AlInS3, P at the S position (P_S) (site 1 of 3) in a sheet, sublattice concentration 1/24 by GAM (remark: doubtful) => E_vac − E_CBM 5.5 eV
BaRhCu2 (R3m), (11-20) surface, 6.4 Å film by HSEsol+SOC (remark: doubtful: it includes the strain energy of another functional's geometry) => γ_surf 1.0 J/m^2
Sc4Y3GdO12 (Pm) by SevenNet-l3i5+D3(BJ) (machine-learned potential) => G_VRH 76.00 GPa, Young's modulus (Voigt–Reuss–Hill average) 197.6 GPa, maximum zone-centre phonon frequency ω_max of the modelled cell 650.5 1/cm, ΔH_mix relative to GdScO3 (Pnma) and YScO3 (Pnma) 0.202 meV atom⁻¹, ν_VRH 0.300, v_L (polycrystal) 7.058 km s⁻¹
AgPd2Sc4 (R-3m) by HSE06 (remark: doubtful: it includes the strain energy of another functional's geometry) => formation energy from the elements -0.6 eV atom⁻¹
YPo (Fm-3m) by r²SCAN => cell volume per atom 32 Å³/atom [experiment: volume 30.53 Å³/atom (diffraction)]
SnHgCu2S4(010) slab (Pmn21), 13.4 Å slab by PBEsol => γ_surf 0.5 J/m^2
TaLaN2O (Pmc21) by r²SCAN => computed widest band gap in the vicinity of the Fermi level 1.470 eV, computed electronic gap between occupied and empty levels 1.470 eV [experiment: TaLaN2O (perovskite): optical gap 2.0 eV (powder, 298 K, diffuse reflectance onset)]
MnCaGe2O7 (C2) by LDA => largest single-site spin moment (m_max) 2.601 Bohr magnetons
CsZnBr3 (C2/m) by HSE06 => computed energy band gap 5.1 eV
Ir5Ti6 (Cmmm) by OFR2 => computed energy band gap 0.0 eV
AuHf (P4/nmm), (001) surface, 12.5 Å film by PBEsol => electron work function 4.1 eV
ordered Zr0.75Ti0.25N (P-1), O at the N position (O_N) (next to 1 Ti and 5 Zr), sublattice concentration 1/16 by PBEsol => electronic DOS in a window of about ±0.4 eV centered on the Fermi energy 0.370 states/eV per atom